DFT results

formula  symmetry  method  volume [Å³/atom]  experiment
LaB4  P4/mbm  SCAN  11.1  volume = 11.21 Å³/atom (diffraction)
B2 TiCo  Pm-3m  DFT-PBEsol  12.7  -